First-principles data

## CoCuCl3I (P1)
HSE06 results
highest spin magnetic moment among all atomic sites: 2.594 μB

## CrCsTe2 (R-3m)
LDA results
highest spin magnetic moment among all atomic sites: 3.622 μB

## pseudobrookite Ti2MgO5, vanadium substitutional on magnesium, 1 out of 6
r2SCAN results
remark: doubtful: differences from other cells or methods may come from unequal k-meshes, smearings or other settings
highest spin magnetic moment among all atomic sites: 1.581 μB

## Fe2TiBa3O9 (P-3m1)
LDA+U results
remark: doubtful: the moment doesn't fit the electron count, so bands are partly filled on this k-mesh
highest spin magnetic moment among all atomic sites: 3.632 μB

## 2H-VSe2, atomically thin sheet, 1 monolayer
LDA results
highest spin magnetic moment among all atomic sites: 1.037 μB

## Rh2O3(II)-type Fe2O3
mBEEF results
highest spin magnetic moment among all atomic sites: 4.185 μB
experimental value: Fe2O3 (α, corundum, R-3c): ordered moment = 5 μB (for Fe)

## VPtSe4 (C2/m)
r2SCAN+D3(BJ) results
highest spin magnetic moment among all atomic sites: 1.292 μB

## MnLiO2 (Fddd)
PBEsol results
highest spin magnetic moment among all atomic sites: 3.158 μB
experimental value: MnLiO2 (Pmmn): ordered moment = 3.69 μB (for Mn, at 11 K, by neutron diffraction, on a powder)

## BeV2O6 (C2), neutral Be interstitial, 36-atom cell
PBE0 results
remark: doubtful: differences from other cells or methods may come from unequal k-meshes, smearings or other settings
highest spin magnetic moment among all atomic sites: 0.773 μB

## MnScAsO (P4/nmm)
HSE12s results
highest spin magnetic moment among all atomic sites: 4.155 μB

## CaSrO2 (P4/mmm), nitrogen substitutional on oxygen (N(O)) (next to 2 Ca and 4 Sr), 1 out of 16
r2SCAN results
remark: doubtful
highest spin magnetic moment among all atomic sites: 0.816 μB

## NpCl3 (P63/m), (0001) facet, 6.3-Å-thick slab
PBEsol results
highest spin magnetic moment among all atomic sites: 3.756 μB